According to r2SCAN+rVV10, CsRbFe2Te4 (C2) has a net magnetization of 0.00 μ_B/atom.

At the r2SCAN level, Li2TcCl6 (C2/m) shows an average volume per atom of 22.6 Å³/atom.

According to r2SCAN, alpha-LiErO2 has an average volume per atom of 12.2 Å³/atom. Experimentally, it has a volume of 12.53 Å³/atom (diffraction).

At the r2SCAN level, LiScMo3O8 (P3m1) shows a net magnetization of 0.00 μ_B/atom.

According to r2SCAN+rVV10, TiPtSi (F-43m) has an average volume per atom of 16.7 Å³/atom.

At the an optimally tuned hybrid (PBE-based) level, orthorhombic BaBr2 shows a SR exact-exchange weight from optimal tuning of 46.7 % and a mean-square spread of the Wannier orbital chosen for optimal tuning of 1.96 Å².

According to optB86b-vdW, vacancy-ordered double perovskite Cs2PdBr6 (Fm-3m) has a calculated density of 4.79 g/cc and a formation energy with respect to competing phases of -52 meV/atom.

According to r2SCAN, AgNiF3 (R-3c) has a calculated density of 6.16 g/cc and a cohesive energy per atom of 3.86 eV/atom.